Simulation summary

TiPdPb [F-43m], Al substituting for Pb, 1 in 8 by r2SCAN+rVV10 => substitution energy -0.28 eV
ordered GaAs0.5Sb0.5 [P2_1], (001)-oriented surface, 10.9 Å film by HISS+SOC => electron work function 3.97 eV
Au2GeSb [R-3m] by DFT-LDA (remark: doubtful: it includes the strain energy of another functional's geometry) => formation enthalpy 0.01 eV/atom
discandium carbide [R-3m] by r2SCAN meta-GGA => cell length a 3.335 Å, c-axis length 16.55 Å, crystallographic density D_x 3.184 g/cm3, mean nearest-neighbour (NN) spacing 2.285 Å, shortest interatomic distance 2.285 Å [experiment: a = 3.337, c = 16.346 Å (295 K, powder X-ray diffraction)]
ordered MoS1.2Se0.8 [Cm], sheet, 2 layers by rVV10 => E_vac − E_CBM 4.34 eV
Zr3MnAl3Si2 [P-62m], neutral Mn-on-Si antisite, 27-atom cell, from the pure elements by r2SCAN meta-GGA => E_form 2.30 eV
NaCaCrH6 [F-43m], Zn(Cr), 1 in 4 by DFT-LDA (remark: doubtful: the moment doesn't fit the electron count, so bands are partly filled on this k-mesh) => net μ_spin per cell 8.444 μ_B, largest local magnetic moment (spin contribution) 3.113 μ_B
Rh2ZnB [Cmcm], (110) surface, 5.6 Å film by HSE06 hybrid DFT (remark: doubtful: it includes the strain energy of another functional's geometry) => surface energy σ 2.07 J/m2
YAuSi [P6_3mc] by optB88-vdW (remark: doubtful: it relaxed to a cell whose proportions differ from the given one's by over 8%) => D(E) averaged from about 0.2 eV below to about 0.2 eV above E_F 0.443 states/eV per atom
NiAs-type aluminum arsenide, Si(As), 1 in 36 by DFT-LDA => D(E) averaged from about 0.4 eV below to about 0.4 eV above E_F 0.257 states/eV per atom
Hf3SnSSe7 [P3m1], neutral Sn-on-Hf antisite (site 3 of 3), 36-atom cell by DSH => calculated maximum bandgap in the neighbourhood of the Fermi energy 1.019 eV, calculated energy of the lowest unoccupied state relative to the highest occupied state 1.019 eV
ordered Ba0.5Sr0.5PdP [P-3m1], (11-20)-oriented surface, 4.1 Å film by DFT (PBEsol) => D(E) averaged from about 0.2 eV below to about 0.2 eV above E_F 0.385 states/eV per atom
Au2Cu3 [R-3m], (0001)-oriented surface, 3.6 Å film by DFT (PBEsol) (remark: doubtful: the k-mesh, or the interpolation on it, may be too coarse) => D(E) averaged from about 0.2 eV below to about 0.2 eV above E_F 0.522 states/eV per atom
Hf3Zr2C3N2 [Cm], S(C) (site 1 of 3), 1 in 9 by PET-OMat-S (machine-learned potential) => substitution energy 0.16 eV
NiPtAl [Pnma] by TM => calculated band gap E_g 0.00 eV
Ta9Re2Si16 [P1], close pair by r2SCAN+SOC (remark: doubtful: it includes the strain energy of another functional's geometry) => binding energy E_b of the defect pair (negative for attraction) -1.278 eV
Li2HgSiSe4 [I-42m], (100)-oriented surface, 5.7 Å film by r2SCAN meta-GGA => E_vac − E_VBM 5.55 eV
Ba4In2O [I41/amd], (001) surface, 15.2 Å film by DFT (PBEsol) => calculated band gap E_g 0.00 eV
Ti4NiGaN2 [P-6m2] by DFT (PBEsol) (remark: without LO-TO splitting) => top zone-centre optical mode 605 cm⁻¹
Ti3MoCo2Cu2 [P4mm], Va(Cu)⁰ (next to 4 Co and 5 Ti), 32-atom cell by DFT (PBEsol) => D(E) averaged from about 0.4 eV below to about 0.4 eV above E_F 0.834 states/eV per atom
Sr2Sn [Pnma], (001)-oriented surface, 10.0 Å film by r2SCAN meta-GGA => mean nearest-neighbour (NN) spacing 3.322 Å, slab thickness d between the centres of the outermost atoms 8.246 Å, shortest interatomic distance 3.298 Å
platinum digermanide [P2_1/c] by r2SCAN meta-GGA => V/N 18.4 A^3/atom [experiment: PtGe2 (Pnnm): volume = 17.39 Å³/atom (diffraction)]
AuHgS [C2/m] by DFT (PBEsol) => formation enthalpy -0.10 eV/atom
alpha-hafnium, N(i)⁰, 36-atom cell by r2SCAN meta-GGA => D(E) averaged from about 0.4 eV below to about 0.4 eV above E_F 0.737 states/eV per atom
Co2Ga2Sn [P-3m1] by r2SCAN meta-GGA => V/N 14.8 A^3/atom
Zr5Ga2C3 [C2/m] by DFT-LDA => D(E) averaged from about 0.4 eV below to about 0.4 eV above E_F 0.347 states/eV per atom
WMoAl10 [P312], Cd substituting for Al (site 1 of 5), 1 in 30 by r2SCAN meta-GGA => D(E) averaged from about 0.4 eV below to about 0.4 eV above E_F 0.203 states/eV per atom
AgAuTe [C2/m] by DFT (PBEsol) => V/N 23.1 A^3/atom
NiBiF5 [C2/c], Pb substituting for Bi, 1 in 4 by r2SCAN+rVV10 (remark: not the ground state) => net μ_spin per cell 7 μ_B, largest local magnetic moment (spin contribution) 1.704 μ_B
Ga-III [I4/mmm], (110) surface, 18.0 Å film by r2SCAN meta-GGA => surface energy σ 0.57 J/m2 [experiment: Ga (Cmce): mean surface energy = 0.77 J/m² (293 K)]
AgZn2GaS4 [I-42m], (100) surface, 11.0 Å film by HISS => calculated band gap E_g 2.90 eV
MgZrPdCu [F-43m], (110)-oriented surface, 6.8 Å film by r2SCAN+SOC => electron work function 3.77 eV